[rVV10] TiPt2S2Se4 (P3m1, trigonal) (remark: without LO-TO splitting): ω_max(Γ) = 303 cm⁻¹
[DFT-PBEsol] M'-gadolinium tantalate, shear strain of +4.5% between the [010] and [100] directions (remark: without LO-TO splitting): ω_max(Γ) = 794 cm⁻¹
[hybrid DFT (HSE06)] Nb2Ga (I4/mmm, tetragonal) (remark: without LO-TO splitting): ω_max(Γ) = 212 cm⁻¹
[DFT-PBEsol] anatase-type ZrO2 (I41/amd), at 12 GPa (remark: without LO-TO splitting): ω_max(Γ) = 673 cm⁻¹ [measured: ZrO2 (monoclinic, P21/c) at ambient pressure: highest zone-centre phonon = 753 cm⁻¹ (powder, Raman spectroscopy)]
[DFT (r2SCAN)] Ni9InSb2 (P-3m1) (remark: without LO-TO splitting): ω_max(Γ) = 265 cm⁻¹
[rVV10] ordered In0.25Ga0.75Te0.5S0.5 (P3m1, trigonal), shear strain of +1.12% between the [1-100] and [11-20] directions (remark: without LO-TO splitting): ω_max(Γ) = 275 cm⁻¹
[DFT-PBEsol] ordered Ta0.75Nb0.25CoGe (P-43m, cubic), under uniaxial strain of -0.5% in the [110] direction (remark: without LO-TO splitting): ω_max(Γ) = 320 cm⁻¹
[DFT (r2SCAN)] Ba3HfZrTiO9 (P3m1) (remark: without LO-TO splitting): ω_max(Γ) = 789 cm⁻¹